Formula	Symmetry	Case	Theory	Remark	Result	experimental value
MoTaCN	No. 156	ordered P3m1 structure with 12% unlike-atom pairs	r2SCAN-L	-	D(E) averaged from about 0.4 eV below to about 0.4 eV above E<sub>F</sub> 0.322 states/eV per atom	-
BiSBr	P3m1	-	BLYP+D3	-	V/N 31.1 Å3/atom	BiSBr (Pnma): volume = 26.00 Å³/atom (diffraction)
SnPb<sub>5</sub>Se<sub>6</sub>	No. 164	+2% (11-20) biaxial strain	SevenNet-0 (machine-learned potential)	-	V/N 30.4 Å3/atom	-
KLi<sub>2</sub>ICl<sub>2</sub>	No. 121	-	HSE06	doubtful	harmonic average of the effective mass of holes over crystal directions 2.244 m_0	-
Cu7Cd	Fm-3m	-	PBEsol	-	enthalpy of formation 0.05 eV atom⁻¹	-
Yb<sub>3</sub>K<sub>2</sub>RbS<sub>6</sub>	No. 12	-	r2SCAN	doubtful	enthalpy of formation -1.88 eV atom⁻¹	-
Mn<sub>2</sub>CaO<sub>5</sub>	No. 59	-	PBEsol+U	-	maximum local spin moment 2.952 Bohr magnetons	-
SbOCl	P4/nmm	-	r2SCAN	-	V/N 18.2 Å3/atom	SbOCl (P21/c): volume = 22.66 Å³/atom (diffraction)